First-principles data

We ran rVV10 on B4 C1 Cl6 O1 [R3m, rhombohedral] (at 1 GPa) (remark: doubtful) and found that its mean electron mass is 1.88 m_e.
We ran PET-OMAD-S (machine-learned potential) on Ge3 La3 Ru2 [C2/m, monoclinic] ((010)-plane biaxial strain: +2%) and found that its volume is 23 Å³/atom.
We ran GFN1-xTB (tight binding) on Mo1 Nb1 Se4 [Pm, monoclinic] (remark: without LO-TO splitting) and found that its top optical phonon is 283 cm-1.
When Cu1 In1 La1 [P6₃/mmc, hexagonal] (lattice fixed to that of LaZnIn) is calculated with DFT (r2SCAN), the mean distance to the nearest neighbour is 2.965 Å and the mean distance from the Cu site to its 10 nearest neighbours is 3.248 Å.
When Cd1 Mg4 Se3 Te2 [Cm, monoclinic] is calculated with MACE-MPA-0 (machine-learned potential), the bulk modulus is 42 GPa.
When O6 Sn2 Ti1 [P312, trigonal] is calculated with rigid-ion Morse (force field), the volume is 11 Å³/atom.
When Hf1 S4 Sn3 Te4 [C2, monoclinic] is calculated with DFT (PBEsol), the density is 5.974 g/cm³, the mean distance to the nearest neighbour is 2.669 Å, the lattice constant a is 13.06 Å, the lattice constant b is 7.744 Å, the lattice constant c is 7.562 Å and the β of the conventional cell is 121.5 °.
We ran mBEEF on Sn4S3Te [Amm2] (+0.8% biaxial strain in the (100) plane) and found that its energy relative to the unstrained cell is 0.587 meV/atom and its mean in-plane stress, positive in tension is 0.505 GPa.
When Pt2 Ta3 Ti1 W2 [I4mm, tetragonal] is calculated with DFT (PBEsol), the density of states within about 0.2 eV of the Fermi level is 0.775 states/eV per atom.
When Ga3 Sn1 Sr2 Zn4 [P4̄m2, tetragonal] ((110)-plane biaxial strain: +1.2%) is calculated with PET-OMat-S (machine-learned potential), the volume is 22 Å³/atom.
When Cu2 Ge1 Hg1 Te4 [Aem2, orthorhombic] is calculated with DFT (r2SCAN), the volume is 29 Å³/atom.
We ran LDA (VWN) on Al1 Nb6 Pb1 [Pm3̄, cubic] and found that its density of states within about 0.2 eV of the Fermi level is 1.429 states/eV per atom.
When Br2 H6 S1 Se1 [R3m, rhombohedral] ((0001) plane strained biaxially by +1%, remaining dimensions unchanged) is calculated with MACE-MPA-0+D3(BJ) (machine-learned potential), the energy relative to the unstrained cell is 0.461 meV/atom and the mean in-plane stress, positive in tension is 0.421 GPa.
We ran B1WC on Br1 I1 N2 Zr2 [Pmm2, orthorhombic] and found that its computed band gap is 2.4 eV.
We ran DFT (r2SCAN) on TaPd2In [P4/mmm] and found that its density is 12.20 g/cm³, its mean distance to the nearest neighbour is 2.782 Å, its lattice constant a is 3.314 Å, its lattice constant c is 6.304 Å and its mean distance from the Ta site to its 14 nearest neighbours is 2.961 Å.
When HfSn2S4Se2 [P-3m1] is calculated with HSE06+D3(BJ) (remark: doubtful: it includes the strain energy of another functional's geometry), the energy of formation is -0.9 eV/atom.
We ran PET-MAD-S 1.6 (machine-learned potential) on As1 In1 S1 Zn1 [R3m, rhombohedral] and found that its shear modulus (Hill average) is 26.67 GPa, its Young's modulus (Hill average) is 69.61 GPa, its elastic constant C11 is 97.15 GPa, its elastic constant C12 is 42.01 GPa, its elastic constant C13 is 36.04 GPa and its elastic constant C33 is 113.8 GPa.
When RuO2 (P42/mnm) is measured, the band gap is 0 eV (rutile, metallic, no gap). We ran hybrid DFT (HSE06) on rutile RuO₂ and found that its computed band gap is 0.0 eV.
We ran DFT (r2SCAN) on O9 Pb2 Sn1 Ti3 [P4/mmm, tetragonal] (at 6 GPa) and found that its change in volume is -2.885 %.
When Cu3 S1 Se3 V1 [R3m, rhombohedral] is calculated with DFT (PBEsol), the hole mass (harmonic mean over directions) is 0.536 m_e, the shear modulus (Hill average) is 25.04 GPa, the Young's modulus (Hill average) is 63.04 GPa, the elastic constant C11 is 77.06 GPa and the elastic constant C12 is 25.89 GPa.
We ran hybrid DFT (HSE06) on W2 Zr3 [I4/mmm, tetragonal] (under uniaxial strain of -1.6% in the [001] direction) and found that its volume is 20 Å³/atom.
When Au3 Pd4 V1 [Fmmm, orthorhombic] ((001) plane strained biaxially by -3%, remaining dimensions unchanged) is calculated with PET-OMat-S (machine-learned potential), the energy relative to the unstrained cell is 32.75 meV/atom and the mean in-plane stress, positive in tension is -11.93 GPa.
As measured, GaAs (F-43m) has a volume of 22.59 Å³/atom (diffraction). We ran r2SCANh on SC16 GaAs and found that its volume is 21 Å³/atom.
We ran MACE-MPA-0 (machine-learned potential) on Co1 Ni1 [Pmma, orthorhombic] (at 20 GPa) and found that its volume is 10 Å³/atom.
When O1 Sn5 Te4 [R3̄m, rhombohedral] is calculated with DFT (PBEsol), the energy of formation is -0.3 eV/atom.
When SrInAlSe4 [P4/nbm] is calculated with hybrid DFT (HSE06), the volume is 29 Å³/atom.
When Al1 Fe1 Re1 [I4mm, tetragonal] is calculated with DFT (LDA), the density of states within about 0.2 eV of the Fermi level is 0.901 states/eV per atom and the mean Fermi velocity is 1.751 10⁵ m/s.
We ran DFT (LDA) on Fe2 Pd3 [Cmcm, orthorhombic] (90° spin-spiral state) and found that its net moment is 0.0 μB/atom.
When As3N5 [C2/c] (at 20 GPa) is calculated with hybrid DFT (HSE06), the computed smallest direct gap is 3.021 eV and the hole mass (harmonic mean over directions) is 1.000 m_e.
We ran DFT (PBEsol) on Ta2Ir5RuC4 [I4/mmm] and found that its energy of formation is 0.7 eV/atom.
When Al1 N4 Sc2 Y1 [Cm, monoclinic] is calculated with DFT (r2SCAN), the mean distance from the Al site to its 6 nearest neighbours is 2.206 Å.
When tetragonal Mo2B [I4/mcm] is calculated with PBEsol+DMFT, the largest lasting moment of a d shell in the paramagnet is 0.095 μB, the largest instantaneous moment of a d shell is 1.735 μB and the mass enhancement of the quasiparticles is 1.097.